Computed values

rock-salt zirconium nitride [Fm3̄m, #225] by LDA → cell volume per atom 11.6 Å³/atom [lab value: volume 11.99 Å³/atom (diffraction)]
CSi₃ [R3m, #160] by LDA → DOS within ~0.2 eV of E_F 0.227 states/eV per atom, mean magnitude of the group velocity on the Fermi surface 8.259 10⁵ m/s
antifluorite potassium selenide [Fm3̄m, #225] by GGA-PBEsol → cell volume per atom 36.4 Å³/atom [lab value: volume 37.69 Å³/atom (diffraction)]
epsilon-dititanium nitride, +2.4% (001) biaxial strain by GGA-PBEsol → unit cell dimension a 5.021 Å, cell parameter along the c axis 2.970 Å, theoretical density 4.867 g/cm³, average nearest-neighbor distance ⟨d_NN⟩ 2.063 Å, distance from titanium to the closest atom in its first coordination shell 2.063 Å, d_max from Ti to its first coordination shell 2.119 Å [lab value: unstrained Ti2N (P42/mnm): density 4.913 g/cm³ (X-ray density); unstrained Ti2N (ε, tetragonal, P42/mnm): a = 4.94, c = 3.03 Å]
cuprite cuprous oxide, external pressure of 10 GPa by GW (G0W0 from PBE) → calculated band gap 0.91 eV [lab value: Cu2O (cuprite, Pn-3m) at ambient pressure: band gap 2.17 eV (single crystal, 1.2 K, optical absorption)]
ZrRuNiSi₂ [I4̄m2, #119] by GGA-PBEsol (remark: without LO-TO splitting) → ω_max(Γ) 522 cm⁻¹
ordered Na₀.₅Li₂.₅Sb [P3m1, #156] by PET-OMAD-S (machine-learned potential) → formation energy from the elements -0.60 eV per atom
magnesium germanium nitride [R3̄m, #166] by r²SCAN (remark: doubtful: it includes the strain energy of another functional's geometry) → formation energy from the elements -0.54 eV per atom
lithium antimonide [Fm3̄m, #225], sheared by +1.8% between the [001] and [110] axes by r²SCAN (remark: doubtful: differences from other cells or methods may come from unequal k-meshes, smearings or other settings) → average electron effective mass 0.36 m0
ordered Hf₀.₂₅Zr₀.₇₅NiSn [P4̄3m, #215] by GGA-PBEsol → average electron effective mass 0.52 m0
AgCuAl [P3m1] by SevenNet-0 (machine-learned potential) → C44 23.83 GPa, Voigt-Reuss-Hill Poisson ratio ν_VRH 0.409, aggregate compressional wave velocity V_P 4.302 km s⁻¹, transverse sound velocity v_t of the polycrystalline aggregate 1.687 km s⁻¹, θ_D from the mean sound velocity 229.8 K
AuGa₂ [Fm3̄m, #225], uniaxially strained by +2.4% along [001], zero transverse strain by r²SCAN (remark: without LO-TO splitting) → ω_max(Γ) 143 cm⁻¹